crystal & symmetry & case & theory & remark & result & measured \\
\hline
Bi$_{2}$Mn$_{3}$Zr$_{3}$ & R32, No. 155 & ferromagnetic configuration & PBE & - & unit-cell edge length a 7.864 Å; c lattice constant 8.908 Å; mass density 8.944 g/cc; average nearest-neighbour interatomic distance 2.786 Å & - \\
PrTiO3 & R-3c & +1% biaxial strain in the (0001) plane & PBE & - & unit-cell edge length a 5.639 Å; c lattice constant 13.44 Å; mass density 6.373 g/cc; average nearest-neighbour interatomic distance 2.101 Å; shortest Ti–neighbor distance in the first coordination shell 2.003 Å; d$_{max}$ from Ti to its first coordination shell 2.003 Å & - \\
Co3NiSi8 & Cmmm & +1% biaxial strain in the (010) plane & PBE & - & unit-cell edge length a 7.660 Å; length of lattice vector b 10.62 Å; c lattice constant 3.834 Å; mass density 4.900 g/cc; average nearest-neighbour interatomic distance 2.319 Å; shortest Si–neighbor distance in the first coordination shell 2.314 Å & - \\
TiTaO4 & Cmmm & - & PBEsol & - & unit-cell edge length a 6.624 Å; length of lattice vector b 6.752 Å; c lattice constant 2.986 Å; mass density 7.282 g/cc; average nearest-neighbour interatomic distance 1.999 Å; shortest O–neighbor distance in the first coordination shell 1.989 Å & - \\
Sn$_{2}$ReMoS$_{8}$ & Pmm2, No. 25 & uniaxial [001] strain of +1% & rev-vdW-DF2 & - & unit-cell edge length a 3.311 Å; length of lattice vector b 11.93 Å; c lattice constant 6.330 Å; mass density 5.153 g/cc; average nearest-neighbour interatomic distance 2.446 Å; shortest Re–neighbor distance in the first coordination shell 2.387 Å & - \\
NbTaLi$_{2}$O$_{6}$ & R-3, No. 148 & uniaxial [1-100] strain of +0.75% & PBE & - & unit-cell edge length a 5.239 Å; c lattice constant 13.82 Å; mass density 5.845 g/cc; average nearest-neighbour interatomic distance 1.999 Å; shortest O–neighbor distance in the first coordination shell 1.993 Å; d$_{max}$ from O to its first coordination shell 2.024 Å & - \\
dipotassium telluride & Fm-3m, No. 225 & at a pressure of 2 GPa & r2SCAN & - & unit-cell edge length a 7.893 Å; mass density 2.780 g/cc; average nearest-neighbour interatomic distance 3.418 Å; shortest K–neighbor distance in the first coordination shell 3.418 Å; d$_{max}$ from K to its first coordination shell 3.418 Å; volumetric change -10.38 % & K2Te (fluorite, Fm-3m) at ambient pressure: a = 8.15 Å (X-ray diffraction), density 2.51 g/cm³ (X-ray) \\
Mn$_{3}$Rb$_{5}$O$_{6}$ & I-42d, No. 122 & - & PBE+U & - & unit-cell edge length a 8.900 Å; c lattice constant 15.12 Å & - \\
Al$_{10}$CuPt$_{4}$ & I4/mmm, No. 139 & uniaxial [110] strain of -1.2% & PBE & - & unit-cell edge length a 4.158 Å; c lattice constant 29.84 Å; mass density 7.169 g/cc; average nearest-neighbour interatomic distance 2.553 Å; shortest Pt–neighbor distance in the first coordination shell 2.562 Å; d$_{max}$ from Pt to its first coordination shell 2.572 Å & - \\
Hf$_{2}$NiFeO$_{6}$ & R3, No. 146 & (0001) biaxial strain, ε = +1.5% & PBEsol & - & unit-cell edge length a 5.385 Å; c lattice constant 13.61 Å; mass density 8.274 g/cc; average nearest-neighbour interatomic distance 2.049 Å; shortest Ni–neighbor distance in the first coordination shell 2.128 Å; d$_{max}$ from Ni to its first coordination shell 2.140 Å & - \\
Fe$_{2}$Sr$_{3}$O$_{5}$Br$_{2}$ & I4/mmm, No. 139 & (001) biaxial strain, ε = +1.5% & PBE+D3(BJ) & not the ground state & unit-cell edge length a 3.976 Å; c lattice constant 25.07 Å; mass density 5.149 g/cc; average nearest-neighbour interatomic distance 2.317 Å; shortest Sr–neighbor distance in the first coordination shell 2.539 Å; d$_{max}$ from Sr to its first coordination shell 2.870 Å & unstrained Fe2Sr3O5Br2 (I4/mmm): a = 3.96, c = 25.425 Å (powder XRD) \\
Cu$_{7}$Ni & Cmmm, No. 65 & - & PBE & - & unit-cell edge length a 5.139 Å; length of lattice vector b 7.196 Å; c lattice constant 5.139 Å; mass density 8.800 g/cc; average nearest-neighbour interatomic distance 2.552 Å; shortest Ni–neighbor distance in the first coordination shell 2.551 Å & - \\
Mn$_{6}$HfGe$_{4}$Si$_{2}$ & P6/mmm, No. 191 & - & PBE & - & unit-cell edge length a 5.077 Å; c lattice constant 7.969 Å & - \\
Cd$_{3}$SnSe$_{2}$Te$_{2}$ & C2/m, No. 12 & (001) biaxial strain, ε = -1% & PBEsol & - & unit-cell edge length a 13.67 Å; length of lattice vector b 4.140 Å; c lattice constant 7.260 Å; mass density 7.150 g/cc; average nearest-neighbour interatomic distance 2.847 Å; shortest Sn–neighbor distance in the first coordination shell 2.948 Å & - \\
Pb$_{2}$SeTe & Pm, No. 6 & - & r2SCAN & - & unit-cell edge length a 7.787 Å; length of lattice vector b 4.494 Å; c lattice constant 11.08 Å; mass density 7.977 g/cc; average nearest-neighbour interatomic distance 3.095 Å; β (conventional cell) 90.04 degrees & - \\
CsRbCd2F6 & Fm-3m & +1% uniaxial strain along [111] & PBE & - & unit-cell edge length a 9.075 Å; mass density 4.952 g/cc; average nearest-neighbour interatomic distance 2.454 Å; shortest F–neighbor distance in the first coordination shell 2.269 Å; d$_{max}$ from F to its first coordination shell 2.269 Å; ⟨ε$_{⊥}$⟩ -0.343 % & - \\
Cs2AlGaS4 & C2 & - & r2SCAN & - & unit-cell edge length a 7.521 Å; length of lattice vector b 12.37 Å; c lattice constant 5.839 Å; mass density 3.248 g/cc; average nearest-neighbour interatomic distance 2.619 Å; β (conventional cell) 112.5 degrees & - \\
Ca2Ni6P5 & I4/mmm & at 6 GPa & PBEsol & - & unit-cell edge length a 3.774 Å; c lattice constant 23.33 Å; mass density 5.867 g/cc; average nearest-neighbour interatomic distance 2.327 Å; shortest Ni–neighbor distance in the first coordination shell 2.216 Å; d$_{max}$ from Ni to its first coordination shell 2.669 Å & - \\
AlB$_{7}$P$_{8}$ & Pmm2, No. 25 & - & r2SCAN+D3(BJ) & - & unit-cell edge length a 3.271 Å; length of lattice vector b 14.56 Å; c lattice constant 5.754 Å; mass density 2.123 g/cc; average nearest-neighbour interatomic distance 1.880 Å; shortest B–neighbor distance in the first coordination shell 1.731 Å & - \\
cadmium indium selenide & Fmm2, No. 42 & - & PBE & - & unit-cell edge length a 8.331 Å; length of lattice vector b 8.335 Å; c lattice constant 12.16 Å; mass density 5.177 g/cc; average nearest-neighbour interatomic distance 2.651 Å & CdIn2Se4 (tetragonal pseudocubic, P-42m): density 5.54 g/cm³ \\
Al$_{2}$CuIrSc$_{4}$ & R-3m, No. 166 & (0001) biaxial strain, ε = -1% & PBE & - & unit-cell edge length a 4.643 Å; c lattice constant 23.07 Å; mass density 5.663 g/cc; average nearest-neighbour interatomic distance 2.843 Å; shortest Sc–neighbor distance in the first coordination shell 2.840 Å; d$_{max}$ from Sc to its first coordination shell 2.895 Å & - \\
NiFeB$_{2}$ & Pmc2$_{1}$, No. 26 & uniaxial [100] strain of -1.5% & PBE & - & unit-cell edge length a 3.006 Å; length of lattice vector b 3.951 Å; c lattice constant 5.299 Å; mass density 7.187 g/cc; average nearest-neighbour interatomic distance 1.955 Å; shortest Ni–neighbor distance in the first coordination shell 2.104 Å & - \\
MoWS$_{4}$ & P-3m1, No. 164 & - & PBE+D3(BJ) & - & unit-cell edge length a 3.151 Å; c lattice constant 24.19 Å; mass density 6.516 g/cc; average nearest-neighbour interatomic distance 2.403 Å; shortest W–neighbor distance in the first coordination shell 2.407 Å; d$_{max}$ from W to its first coordination shell 2.407 Å & - \\
TiTa5Pt6 & P2/m & at 12 GPa & r2SCAN & - & unit-cell edge length a 5.615 Å; length of lattice vector b 3.897 Å; c lattice constant 8.962 Å; mass density 19.13 g/cc; average nearest-neighbour interatomic distance 2.759 Å; mean first-shell distance ⟨R⟩ for the Pt site 2.876 Å & - \\
Ba$_{3}$Si$_{6}$N$_{4}$O$_{9}$ & P3, No. 143 & (0001) biaxial strain, ε = -3% & PBEsol & - & unit-cell edge length a 7.057 Å; c lattice constant 6.966 Å; mass density 4.314 g/cc; average nearest-neighbour interatomic distance 1.784 Å; shortest Ba–neighbor distance in the first coordination shell 2.596 Å; d$_{max}$ from Ba to its first coordination shell 3.215 Å & - \\
SnKS$_{2}$ & R-3m, No. 166 & - & PBEsol & - & unit-cell edge length a 3.940 Å; c lattice constant 22.12 Å; mass density 3.716 g/cc; average nearest-neighbour interatomic distance 2.832 Å; shortest K–neighbor distance in the first coordination shell 3.158 Å; d$_{max}$ from K to its first coordination shell 3.158 Å & a = 3.67, c = 25.61 Å (diffraction) \\
FeRh3Pb5 & Fmmm & - & PBE & - & unit-cell edge length a 5.722 Å; length of lattice vector b 10.03 Å; c lattice constant 27.29 Å & - \\
orthorhombic InS & Pnnm & - & PBEsol & - & unit-cell edge length a 4.387 Å; length of lattice vector b 10.67 Å; c lattice constant 3.949 Å; mass density 5.276 g/cc; average nearest-neighbour interatomic distance 2.516 Å; shortest In–neighbor distance in the first coordination shell 2.516 Å & a = 4.443, b = 10.642, c = 3.94 Å (diffraction, on the paper's own axes), density 5.2 g/cm³ (orthorhombic, 298 K) \\
Mo$_{4}$WC$_{5}$ & Amm2, No. 38 & (001) biaxial strain, ε = +1.6% & PBEsol & - & unit-cell edge length a 2.855 Å; length of lattice vector b 14.70 Å; c lattice constant 4.962 Å; mass density 10.01 g/cc; average nearest-neighbour interatomic distance 2.191 Å; shortest W–neighbor distance in the first coordination shell 2.188 Å & - \\
Ti$_{3}$HfGe$_{2}$Si$_{6}$ & P2, No. 3 & at a pressure of 12 GPa & PBE & - & unit-cell edge length a 4.797 Å; length of lattice vector b 8.204 Å; c lattice constant 4.911 Å; mass density 6.258 g/cc; average nearest-neighbour interatomic distance 2.539 Å; shortest Si–neighbor distance in the first coordination shell 2.523 Å & - \\
BiAuHg$_{2}$ & F-43m, No. 216 & at a pressure of 1.5 GPa & r2SCAN & - & unit-cell edge length a 7.224 Å; mass density 14.22 g/cc; average nearest-neighbour interatomic distance 3.128 Å; shortest Au–neighbor distance in the first coordination shell 3.128 Å; d$_{max}$ from Au to its first coordination shell 3.128 Å; volumetric change -2.272 % & - \\
Pd$_{2}$Se$_{3}$S & P2$_{1}$, No. 4 & (001) biaxial strain, ε = +0.75% & rev-vdW-DF2 & - & unit-cell edge length a 5.930 Å; length of lattice vector b 5.831 Å; c lattice constant 7.139 Å; mass density 6.483 g/cc; average nearest-neighbour interatomic distance 2.378 Å; shortest Se–neighbor distance in the first coordination shell 2.273 Å & - \\